When Ti2Ga [P63/mmc] is calculated with revTPSS, the spin contribution to the Ti magnetic moment is 0.00 μ_B.

We ran r2SCAN0 on Bi4GeTe7 [P-3m1] and found that its atomic volume is 34.4 Å³ per atom.

When rock-salt CaSe [Fm-3m] is calculated with BEEF-vdW, the atomic volume is 27.0 Å³ per atom.

We ran HSE06 hybrid DFT on RuO2 [P42/mnm] and found that its calculated electronic band gap is 0.60 eV. Experimentally, it has a band gap of 0 eV (rutile, metallic, no gap).

We ran G0W0 from HSE06 on NbS2Cl2 [C2/m] (at the r2SCAN+rVV10 geometry) and found that its calculated electronic band gap is 3.14 eV. Measurements on it find a band gap of 1.89 eV (single crystal, 298 K, indirect, optical absorption).

We ran vdW-DF3-opt2 on KDP-type NH6AsO4 and found that its calculated electronic band gap is 4.24 eV.

When coulsonite (FeV2O4) is calculated with PBE+D3 (remark: D3 may have made this false), the a-axis length is 8.345 Å. Measurements on it find a = 8.485 Å (cubic).

When argyrodite-type Ag7AsS6 is calculated with r2SCANh, the a-axis length is 10.518 Å. When Ag7AsS6 (P213) is measured, a = 10.475 Å (diffraction).